r²SCAN+rVV10 gives GaS3Sb3Te3 (space group Pm) (-1% uniaxial strain along [010]) a reflectance at 589 nm of 53.84 %, a refractive index at 589 nm of 4.627, an extinction coefficient at 589 nm of 2.904, a refractive index at 193 nm of 1.204 and an extinction coefficient at 193 nm of 1.715. SevenNet-0 (machine-learned potential) gives an ultrathin sheet of bismuth oxyiodide (+0.75% biaxial strain in its plane) an energy relative to the unstrained cell of 0.925 meV/atom and a mean in-plane stress, positive in tension of 0.721 N/m. HSE06 predicts that BaSSe2 (space group P-421m) has a formation energy of -1.1 eV per atom. HSE03 predicts that 9R perovskite barium metasilicate (+1.5% biaxial strain in the (0001) plane, other dimensions held) has a computed band gap of 4.7 eV. MACE-MPA-0 (machine-learned potential) predicts that MgPb4Se5 (space group R-3m) has a lowest optical phonon at the zone centre (negative if imaginary) of 29.57 cm⁻¹. GLLB-SC predicts that 3R beta-CCuNS (+1.6% uniaxial strain along [11-20], other dimensions held) has a computed smallest direct gap of 4.253 eV. In the lab, CCuNS (rhombohedral beta-CCuNS, R3m) shows a smallest direct gap of 3.84 eV (film, UV-vis absorption). r2SCAN gives Li2S3Si (space group Cmc21) a formation energy of -1.2 eV per atom. r2SCAN gives Al2NiRu2 (space group I4mm) (-2.4% uniaxial strain along [001]) a lattice constant a of 2.983 Å, a lattice constant c of 14.29 Å, a density of 8.221 g/cm³, a mean distance to the nearest neighbour of 2.533 Å, a shortest distance from Ni to its first shell of neighbours of 2.503 Å and a longest distance from Ni to its first shell of neighbours of 2.983 Å.